Computed values

Fr₃WAsSe₃ (space group Pnma, No. 62); DFT (r2SCAN); cell volume per atom: 41.8 A^3/atom
RbAgCuVS₄ (space group Ama2, No. 40); DFT (r2SCAN); cell volume per atom: 24.9 A^3/atom
MgBeSi2N4 (space group Pc); hybrid DFT (HSE06); cell volume per atom: 9.4 A^3/atom
niobium(III) nitride (space group P6̄2m, No. 189); DFT (r2SCAN); cell volume per atom: 11.5 A^3/atom [experiment: NbN (Fm-3m): volume 10.47 Å³/atom (diffraction)]